Computed values

orthorhombic CsNb$_{3}$O$_{10}$Pb$_{2}$ (space group Pmc2$_{1}$, orthorhombic) was studied in r2SCAN, where its smallest vertical gap to the next band up among states near the conduction band edge equals 0.00 eV, its minimum energy spacing between the highest and second-highest valence bands near the band edge equals 0.00 eV, its magnitude of the exchange splitting of the conduction band edge equals 0.00 eV and its depth of the highest opposite-spin valence state below the valence band maximum equals 0.00 eV.
cubic P$_{2}$Pt$_{6}$Sr (space group Pa$\bar{3}$, cubic) was studied in r2SCAN, where its net magnetization equals 0.0 μB per atom.
Within anisotropic Eliashberg theory in PBEsol, trigonal Ag$_{5}$GaO$_{2}$ (space group P$\bar{3}$m1, trigonal) is found to have an anisotropic Eliashberg T$_{c}$ of 0.0 K.
Within r²SCAN+D3, tetragonal BaN$_{2}$ (space group I4/mmm, tetragonal) is found to have an E$_{form}$ of -0.7 eV per atom. Measurements on BaN2 (C2/c) find a formation enthalpy of -172 kJ/mol.
tetragonal CuFe$_{2}$Pt (space group P4/mmm, tetragonal) was studied in r2SCAN, where its crystal density equals 11.87 g/cm³, its energy relative to competing phases equals 119 meV per atom, its cohesive energy equals 4.80 eV per atom and its density of states at the Fermi level equals 0.54 per eV per atom.
Within r²SCAN+rVV10, trigonal Bi$_{3}$CuMg$_{2}$Pt$_{3}$ (space group P3m1, trigonal) is found to have a net magnetization of 0.0 μB per atom.
Within r²SCAN+rVV10, monoclinic AlI$_{5}$Sb (space group C2, monoclinic) (element: Sb) is found to have a principal EFG component V$_{zz}$ at Sb of -38.55 10²¹ V/m², an EFG asymmetry parameter η at Sb of 0.62, a ¹²¹Sb quadrupole coupling constant of 506.1 MHz and a highest zero-field quadrupole resonance frequency of antimony-121 of 142.5 MHz.
Within r²SCAN+rVV10, monoclinic ordered Ba$_{0.9375}$Sr$_{0.0625}$TiO$_{3}$ (space group Cm, monoclinic) is found to have a crystal density of 5.98 g/cm³, an energy relative to competing phases of 1 meV per atom and a cohesive energy of 6.63 eV per atom.
Within r²SCAN+rVV10, monoclinic O$_{3}$PdSe (space group P2$_{1}$/m, monoclinic) is found to have a low-frequency dielectric constant of 7.
Within HSE06, tetragonal BiBrS (space group P4/nmm, tetragonal) is found to have a calculated VBM–CBM gap of 1.3 eV. Experiment gives BiBrS (SbSI type, Pnma) a band gap of 1.88 eV.
Within PBEsol, cubic IrSn (space group P2$_{1}$3, cubic) is found to have a volume per atom of 17 Å3/atom. As measured, IrSn (P63/mmc) has a volume of 19.05 Å³/atom (diffraction).
trigonal Au$_{3}$CsSe$_{2}$ (space group P$\bar{3}$m1, trigonal) was studied in r²SCAN+rVV10, where its volume per atom equals 29 Å3/atom. Experiment gives it a volume of 29.64 Å³/atom (diffraction).
wurtzite CdO (space group P6$_{3}$mc, hexagonal) was studied in a calculation of effective masses (r²SCAN on HSE06's structure, without spin-orbit coupling), where its average hole effective mass equals 1.69 mₑ, its DOS effective mass of electrons m$_{de}$ equals 0.06 mₑ, its electron effective mass in the lightest direction equals 0.07 mₑ, its heaviest principal electron mass equals 0.09 mₑ, its energy separation to the next conduction band at the CBM equals 4.42 eV and its DOS effective mass m$_{d}$* for holes equals 2.68 mₑ. Experiment gives CdO (Fm-3m) an electron mass of 0.2 m_e (300 K).
Within r²SCAN+rVV10, triclinic Ba$_{2}$CrN$_{3}$ (space group P$\bar{1}$, triclinic) is found to have a volume per atom of 18 Å3/atom.
Within r²SCAN+D4, RhTe6I3 (space group R-3c) is found to have a conduction-band effective mass of 0.34 mₑ.
orthorhombic LaNi$_{2}$Y$_{2}$ (space group Cmmm, orthorhombic) was studied in r2SCAN, where its highest Γ-point phonon frequency without LO–TO splitting equals 163 1/cm, its minimum optical vibrational frequency equals 58 1/cm and its frequency of La vibrating in phase with its periodic images equals 74 1/cm.
Within r2SCAN, Y4Ge3 (space group I-43d) is found to have a r.m.s. velocity on the Fermi surface of 3.02 10⁵ m/s.
tetragonal Bi$_{2}$CK$_{2}$Zr$_{2}$ (space group I4/mmm, tetragonal) was studied in r2SCAN, where its crystal density equals 5.84 g/cm³, its energy relative to competing phases equals 121 meV per atom, its cohesive energy equals 4.14 eV per atom and its density of states at the Fermi level equals 0.22 per eV per atom.
trigonal S$_{2}$SeSn$_{3}$ (space group P3, trigonal) was studied in r2SCAN, where its volume per atom equals 29 Å3/atom.
Within HSE06, cubic GeMn$_{3}$S$_{4}$ (space group Pm$\bar{3}$m, cubic) is found to have a calculated VBM–CBM gap of 0.3 eV.
ScTiN2 (space group P4/mmm) was studied in r2SCAN, where its E$_{form}$ equals -2.0 eV per atom.
orthorhombic CuPbS$_{3}$Sc (space group Cmcm, orthorhombic) was studied in r²SCAN+rVV10, where its volume per atom equals 20 Å3/atom.
Within r2SCAN, rhombohedral H$_{6}$SnSr (space group R$\bar{3}$m, rhombohedral) is found to have a crystal density of 3.78 g/cm³, an energy relative to competing phases of 194 meV per atom and a cohesive energy of 2.44 eV per atom.
Within r2SCAN, Cu2ZnSiSe4 (space group I-4) is found to have a DOS effective mass of electrons m$_{de}$ of 0.14 mₑ, an electron effective mass in the lightest direction of 0.15 mₑ, a heaviest principal electron mass of 0.15 mₑ, an energy separation to the next conduction band at the CBM of 0.91 eV, a DOS effective mass m$_{d}$* for holes of 1.51 mₑ and a lowest hole effective mass in any crystal direction of 0.79 mₑ.
Within r2SCAN, rhombohedral CdO$_{6}$TeZn$_{2}$ (space group R3, rhombohedral) is found to have a maximum eigenvalue of the hole effective-mass tensor of 7.49 mₑ, an energy separation between the highest and second-highest valence bands at the VBM k-point of 0.08 eV, a smallest vertical gap to the next band up among states near the conduction band edge of 3.66 eV, a minimum energy spacing between the highest and second-highest valence bands near the band edge of 0.00 eV, a magnitude of the exchange splitting of the conduction band edge of 0.00 eV and a depth of the highest opposite-spin valence state below the valence band maximum of 0.00 eV.
trigonal Ga$_{3}$Tb$_{2}$Zn (space group P3m1, trigonal) was studied in a learned potential, at 300 K with vibrations, on a structure that the potential relaxed and DFT didn't, where its volume at 300 K from a machine-learned potential including vibrational effects equals 20.21 Å3/atom.
orthorhombic ClOSc (space group Pmmn, orthorhombic) was studied in r2SCAN, where its conduction-band effective mass equals 2.06 mₑ.
cubic BaGaPt (space group P2$_{1}$3, cubic) was studied in r2SCAN, where its flat-surface absorptance averaged over the solar spectrum equals 54 %, its plasmonic figure of merit −ε′/ε″ at 633 nm equals 0.00, its reflectance at 633 nm equals 38 %, its light transmittance τ$_{v}$ of a layer of thickness 10 nm under daylight illumination equals 29 %, its difference in %R between polarizations (λ = 633 nm) equals 0 points and its average interband ε$_{2}$ from 800 to 2500 nm equals 15.7.
Within r2SCAN, tetragonal O$_{5}$PTa (space group P4$_{1}$, tetragonal) is found to have an ε$_{∞}$ of 3.58, a frequency of the softest optical mode at the Brillouin-zone center of 45 1/cm, a highest optical phonon frequency for q → 0 including the nonanalytic term of 1201 1/cm and a mean infrared-active phonon frequency of 86 1/cm.
Pb4B5P5O24 (space group C2) was studied in r2SCAN, where its ε$_{∞}$ equals 3.06, its frequency of the softest optical mode at the Brillouin-zone center equals -24 1/cm and its highest optical phonon frequency for q → 0 including the nonanalytic term equals 1318 1/cm.
rhombohedral Ni$_{3}$Se$_{2}$SnTl (space group R$\bar{3}$m, rhombohedral) was studied in r2SCAN (remark: the magnetic order is undecided), where its highest magnetic moment on any atom equals 0.25 μ_B, its saturation magnetization equals 0.08 T, its absolute DOS spin polarization at E$_{F}$ equals 19 % and its energy change from FM to the most stable non-FM ordering equals 1 meV per magnetic atom.
Within r2SCAN, RbBO2 (space group Fd-3m) is found to have an E$_{form}$ of -2.1 eV per atom. Experiment gives RbBO2 (R-3c) a formation enthalpy of -971 kJ/mol, or -2.516 eV/atom (298 K).